[PBE] Sr2BiTaO6 in No. 25, constrained to the Ca2BiTaO6 lattice: average electron effective mass = 2.45 m_e
[rev-vdW-DF2] GaB2N3 in No. 63: cell volume per atom = 10.0 Å^3/atom
[r2SCAN] ordered AlAs0.875Sb0.125 in No. 6, [010] axis strained uniaxially by +1.2%: calculated electronic band gap = 1.60 eV
[PBE] HfTi2Ta3N6 in Pmm2, -0.75% uniaxial strain along [001]: longest Ti–neighbour distance in the first coordination sphere = 2.256 Å, ⟨ε_⊥⟩ = 0.241 %
[PBE] 57R-SiC in R3m: cell volume per atom = 10.5 Å^3/atom [experimental value: SiC (P3m1): volume = 10.34 Å³/atom (diffraction)]
[SevenNet-l3i5 (machine-learned potential)] MnP-type nickel monosilicide: cell volume per atom = 12.2 Å^3/atom [experimental value: volume = 12.15 Å³/atom (diffraction)]
[r2SCAN] Ga2InBN4 in Pm: average electron effective mass = 0.20 m_e
[HSE06] In4Al2P5As in No. 25: calculated E_g^dir = 1.964 eV
[rev-vdW-DF2] TaNbSe2Te2 in P3m1: ΔE_f = -0.58 eV atom⁻¹
[optB88-vdW] ZrTaAlC in No. 186 (remark: doubtful: it includes the strain energy of another functional's geometry): energy relative to the ordered P-3m1 structure = -38.88 meV/atom
[PBE] KMgSb in No. 129: calculated E_g^dir = 1.340 eV
[r2SCAN+rVV10] Pb2TiNbO6 in No. 123, under 5 GPa: N(E) within ~0.2 eV of E_F = 0.224 states/eV per atom
[PBEsol] Zr2GeO6 in P-3m1: hole effective mass (harmonic mean over directions) = 0.981 m_e
[PBE+D3] AgPb3 in No. 221, constrained to the AgSb3 lattice (remark: doubtful: the k-mesh, or the interpolation on it, may be too coarse): N(E) within ~0.2 eV of E_F = 0.415 states/eV per atom, average electron speed at the Fermi level = 8.351 10⁵ m/s
[r2SCAN+rVV10] Hf2TaC3 in No. 12, ordering with C2/m symmetry, 50% of pairs unlike: N(E) within ~0.4 eV of E_F = 0.197 states/eV per atom
[PBE] Cs2CuBiBr6 in No. 123 (remark: doubtful): N(E) within ~0.2 eV of E_F = 0.204 states/eV per atom
[PBE+D3(BJ)] ordered In0.25Ga0.75Te in No. 156: crystal density = 5.582 g/cm³, average nearest-neighbor distance ⟨d_NN⟩ = 2.627 Å, lattice parameter along the a axis = 4.132 Å, cell length c = 16.79 Å, average nearest-neighbor distance at the 3-coordinate Te site = 2.725 Å
[r2SCAN] NaBiS2 in P-6m2: cell volume per atom = 29.8 Å^3/atom
[PET-OMat-S (machine-learned potential)] Fe2PtNi in No. 25: lowest q = 0 optical phonon frequency ν_opt (minus sign if imaginary) = 102.7 1/cm
[PBEsol] TaNbSb2O10 in Pm, -1.2% biaxial strain in the (001) plane (remark: doubtful): hole effective mass (harmonic mean over directions) = 2.120 m_e
[PET-OMat-S (machine-learned potential)] Ni2FeMo in No. 123: ΔE_f = 0.00 eV atom⁻¹
[PBE] ordered Sn0.75Si1.25GeC in No. 6 (remark: doubtful: it includes the strain energy of another functional's geometry): ΔE_f = 0.40 eV atom⁻¹
[PET-MAD-S 1.6 (machine-learned potential)] CaAlGaSe4 in No. 82: elastic tensor component C44 = 18.39 GPa, ν_H = 0.308, polycrystalline longitudinal elastic wave velocity v_l = 3.332 km s⁻¹, aggregate shear-wave velocity V_S = 1.756 km s⁻¹, Debye temperature from elastic constants = 195.0 K
[PW91] Ga4Ge3 in No. 12, constrained to the Sn4Ge3 lattice: N(E) within ~0.2 eV of E_F = 0.512 states/eV per atom